Computed values

Ga$_{6}$ZnOs$_{4}$Si in P2 was studied in r²SCAN, where its G-modulus equals 107 GPa and its E equals 274 GPa.
Co$_{2}$Si$_{3}$P in Pn$\bar{3}$m was studied in r²SCAN, where its G-modulus equals 66.7 GPa and its E equals 177 GPa.
MnSrSeO$_{6}$ in P312 was studied in r²SCAN+U, where its G-modulus equals 59 GPa and its E equals 152 GPa.
Within r²SCAN, ZrGe2 in Fddd is found to have a G-modulus of 88 GPa and an E of 212 GPa.
Within r²SCAN, CaSn3F12 in P21 is found to have a G-modulus of 11 GPa and an E of 25 GPa.
Ti$_{2}$CsOTe$_{2}$ in P4/mmm was studied in GGA-PBEsol, where its G-modulus equals 34 GPa and its E equals 84 GPa.
Sc4SbSe2 in Cmcm was studied in r²SCAN, where its G-modulus equals 35 GPa and its E equals 92 GPa.
Be$_{3}$Zn$_{4}$Si$_{3}$O$_{13}$ in P$\bar{4}$3n was studied in r²SCAN, where its G-modulus equals 63 GPa and its E equals 165 GPa.
Au$_{2}$Rh$_{3}$Th in P$\bar{3}$m1 was studied in r²SCAN, where its G-modulus equals 50 GPa and its E equals 136 GPa.
Hf$_{7}$ScN$_{10}$ in P1 was studied in r²SCAN, where its G-modulus equals 143 GPa and its E equals 349 GPa.
As measured, VC (Fm-3m) has a shear modulus of 159 GPa and a Young's modulus of 430 GPa (polycrystal, ultrasonic). Within r²SCAN, rock-salt VC is found to have a G-modulus of 229 GPa and an E of 555 GPa.
Within r²SCAN+U, TiGdSiO$_{5}$ in Pbam is found to have a G-modulus of 97 GPa and an E of 250 GPa.